Calculated properties

With r2SCAN+rVV10, we obtain for TlInF4 (P21/m, #11) a density of 6.67 g/cm³, an energy above competing phases of 8 meV/atom and a cohesive energy of 3.99 eV/atom.
Calculations on LiCuZnSiS4 (P-421m, #113) with HSE06 yield a calculated least direct gap of 1.22 eV and a density of 3.09 g/cm³.
Calculations on a (-111)-oriented surface of Pt12AlSn11Te12 (P1, #1) (slab: large) with RPBE yield an adsorption energy of O by RPBE of 0.74 eV, an adsorption energy of CO by RPBE of -0.73 eV and an adsorption energy of O less that of CO by RPBE of 1.47 eV.
Calculations on the (10-14) surface of B17N15 (R3m) with r²SCAN (remark: may be polar) yield a surface energy of 1.19 J/m².
Calculations on delafossite CoPtO2 with r2SCAN+U yield a density of 11.57 g/cm³, an energy above competing phases of -45 meV/atom and a states at Fermi level of 0.09 per eV per atom.
Calculations on TeO3 (Im-3) with HSE06 yield a calculated band gap of 2.77 eV. When TeO3 (VF3-type rhombohedral (phase I, beta-TeO3), R-3c) is measured, the band gap is 3.25 eV (powder).
With r2SCAN+DMFT at 600 K with a fixed double counting, paramagnetic, we obtain for Mn2TiSi (Fm-3m, #225) (double counting: fixed, kelvin: 600) a paramagnet's gap by DMFT of 0.0 eV.
With r²SCAN, we obtain for NiCu2Zn (P4/mmm) an energy of formation of -0.12 eV per atom.